DFT results

Task: estimate the r2SCAN+rVV10 result for the (110) surface of MoCoGa (space group F-43m) (9.8 Å film).
Answer: calculated band-gap energy 0.00 eV

Q: What does DFT (LDA) give for a (110)-oriented slab of zirconium monotelluride (~10 Å thick, outermost Te replaced by S)?
A: The calculated band-gap energy is 0.00 eV.

As measured, bulk PbO2 (β, P42/mnm) has an optical gap of 1.7 eV.
Task: estimate the DFT-PBEsol result for the (010) surface plane of α-lead dioxide (d_slab = 8.9 Å).
Answer: calculated band-gap energy 0.32 eV

Q: What does DFT-HSE06 give for Cd2SnGeP2As2 (space group C2)?
A: The calculated band-gap energy is 0.88 eV.

Task: estimate the DFT-HSE06 result for the (11-20) surface of K6AsBi (space group P-6m2) (8.9 Å film) (remark: doubtful: the gap is so narrow that the bands may be crossed or inverted).
Answer: calculated band-gap energy 0.11 eV

Task: estimate the DFT-HSE06 result for the (001) surface plane of AuBiAs (space group #198) (d_slab = 6.6 Å).
Answer: calculated band-gap energy 0.35 eV

Task: estimate the HSE06+D3(BJ) result for a nanosheet of SbSeO (space group #5) (2L).
Answer: calculated band-gap energy 2.20 eV

Task: estimate the HISS result for the (010) surface of Ag4SiSe4 (space group Cm) (8.8 Å film).
Answer: calculated band-gap energy 1.12 eV

Task: estimate the HSE12s result for the (001) surface plane of TaPt3Ni (space group #15) (d_slab = 6.7 Å).
Answer: calculated band-gap energy 0.00 eV

Q: What does DFT-HSE06 give for the (11-20) surface of HgZnS2 (space group R3m) (7.9 Å film)?
A: The calculated band-gap energy is 2.37 eV.

Q: What does r2SCAN+D3(BJ)-ATM give for MgHf4N5 (space group #87)?
A: The calculated band-gap energy is 0.00 eV.

Task: estimate the DFT (LDA) result for the (100) surface plane of GaAlBAs3 (space group #44) (d_slab = 9.4 Å).
Answer: calculated band-gap energy 0.00 eV

Q: What does DFT-HSE06 give for KAgSe (space group #129)?
A: The calculated band-gap energy is 1.37 eV.

Task: estimate the evGW0@r2SCAN result for Sc4AlInN6 (space group #65).
Answer: calculated band-gap energy 1.40 eV

Experimentally, In0.25Ga0.75N (alloy, wurtzite, P63mc) has a band gap of 2.71 eV (film, spectroscopic ellipsometry).
Task: estimate the HISS result for the (100) surface plane of famatinite-type InGa3N4 (d_slab = 9.3 Å).
Answer: calculated band-gap energy 2.04 eV

Q: What does DFT-HSE06 give for the (110) surface plane of Au2CuSn3 (space group #63) (d_slab = 8.3 Å)?
A: The calculated band-gap energy is 0.00 eV.

Task: estimate the DFT-HSE06 result for BaPdCuSb2 (space group #129).
Answer: calculated band-gap energy 0.00 eV

Q: What does DFT-HSE06 give for the (11-20) surface of Y4ZnC2Bi (space group P-6m2) (3.6 Å film)?
A: The calculated band-gap energy is 0.00 eV.

Q: What does DFT-HSE06 give for the (110) surface plane of CaSn2S3 (space group #139) (d_slab = 11.4 Å)?
A: The calculated band-gap energy is 2.02 eV.

Q: What does DFT-HSE06 give for the (110) surface plane of Ta3Ru4Al (space group #123) (d_slab = 4.3 Å)?
A: The calculated band-gap energy is 0.00 eV.

Q: What does DFT-HSE06 give for the (110) surface plane of CaMgAu2 (space group #123) (d_slab = 4.8 Å)?
A: The calculated band-gap energy is 0.00 eV.

Q: What does HISS give for a nanosheet of HfSn2S6 (space group #162) (3L)?
A: The calculated band-gap energy is 2.27 eV.

Task: estimate the DFT-HSE06 result for TlO3Cl (space group #160) (remark: doubtful: it relaxed to a cell whose proportions differ from the given one's by over 8%).
Answer: calculated band-gap energy 5.60 eV

Task: estimate the DFT-PBEsol result for the (110) surface plane of Rb2LaOsO6 (space group #225) (d_slab = 12.1 Å).
Answer: calculated band-gap energy 0.00 eV